Computed values

r²SCAN+D3(BJ) run on Ga2SeS (R3m, #160), free-standing 2D crystal, 1 layer finished: calculated band gap = 2.7 eV
r2SCAN run on HfTiSi2O8 (Immm, #71), (001) surface plane, 9.6 Å film finished: calculated band gap = 1.2 eV
r2SCAN run on La5Ag4Al (P4/mmm, #123), (101) surface plane, 11.0 Å film finished: calculated band gap = 0.0 eV
LDA run on Zr2Sn2S7Se (Pm, #6) (remark: doubtful: the gap is so narrow that the bands may be crossed or inverted) finished: calculated band gap = 0.0 eV
HSE06 run on vacancy-ordered double perovskite Rb2ZrCl6 finished: calculated band gap = 5.0 eV
MS-PBEl run on In3GaP4 (I-42m, #121) finished: calculated band gap = 1.2 eV [measured: In0.75Ga0.25P (P63mc): band gap = 1.6 eV (nanostructure, 10 K, photoluminescence assigned to band-to-band emission)]
HSE06 run on Y2GeAs, (010) thin film, about 11 Å thick (on the ordered crystal's own axes), with Sc for the outermost Y finished: calculated band gap = 0.0 eV
r2SCAN run on BaMg2Bi2 (Fmmm) finished: calculated band gap = 0.6 eV
HSE06 run on Ca2ZnNBi (P21/m, #11) finished: calculated band gap = 0.5 eV
HSEsol run on TiCl2 (C2/m), sheet, 2 layers finished: calculated band gap = 0.9 eV
HSE06@PBE run on Al2GaB3N6 (P31m) finished: calculated band gap = 5.3 eV
PBEsol run on Ti5RuFe4 (P4/mmm), (110) surface, 6.3 Å film finished: calculated band gap = 0.0 eV